First-principles data

Ir3Te2Se6 (space group R-3, no. 148) was studied in r2SCAN, where its energy of formation equals -0.30 eV per atom.
RbSbF6 (space group R-3, no. 148) was studied in r2SCAN, where its energy of formation equals -2.79 eV per atom.
the half-Heusler ThRhSb (1 0 0) surface (another termination) was studied in r2SCAN+rVV10 (remark: may be polar), where its surface energy equals 1.45 J/m².
Within HSE (33% exact exchange) defect energies in mass action, GaSb with 10^18.8 zinc dopant atoms per cubic centimetre, synthesized at 400 °C with the anion share set to 0.6 (remark: an upper limit) is found to have a log10 of the compensating charge per cm³ of 12.
MgNi2Ga (space group Fm-3m, no. 225) was studied in r2SCAN, where its energy of formation equals -0.30 eV per atom.
Within r2SCAN, the Ti2Fe3OsSi2 (11-20) surface (space group R3m, no. 160) (non-spin-polarized) is found to have a work function of 4.47 eV.
Hf2N2Po (space group C2/c) was studied in r2SCAN+rVV10, where its energy of formation equals -1.57 eV per atom.
Within HSE06+D3, Li2PdCl6 (space group Pnnm) is found to have a calculated band gap of 2.72 eV.
Within optB86b-vdW, PtTeIBr (space group P21/m, no. 11) is found to have an energy of formation of -0.31 eV per atom.
Within r2SCAN, Rh2S3 (space group R-3c, no. 167) is found to have a volume of 16.3 Å³ per atom. In the lab, Rh2S3 (Pbcn) shows a volume of 15.54 Å³/atom (diffraction).
Y5Pb3 (space group P63/mcm, no. 193) was studied in PBE, where its energy of formation equals -0.60 eV per atom. In experiments on it, the formation enthalpy is -518.4 kJ/mol, or -0.6716 eV/atom (high-temperature direct synthesis calorimetry).
the CsPtSn4 (0 0 1) surface (space group I4/mcm, no. 140) was studied in PBE, where its work function equals 1.36 eV.
PdSnF8 (space group C2/m, no. 12) was studied in r2SCAN+rVV10, where its exfoliation energy equals 17.9 meV/Å².
RbScO2 (space group R-3m, no. 166) was studied in BEEF-vdW, where its energy of formation equals -2.70 eV per atom.
Cl–Si–O–Si(NH)–F dimers at −1% strain was studied in PBE, where its strain and crowding energy equals 0.85 eV per dimer and its ionisation energy equals 5.72 eV.
Within HSE06, with the vacuum from r2SCAN+rVV10, the CsAs4O6Cl (0001) surface (space group P6/mmm, no. 191) is found to have an ionisation energy by HSE06 of 7.15 eV and an electron affinity by HSE06 at the most stable face of 2.35 eV.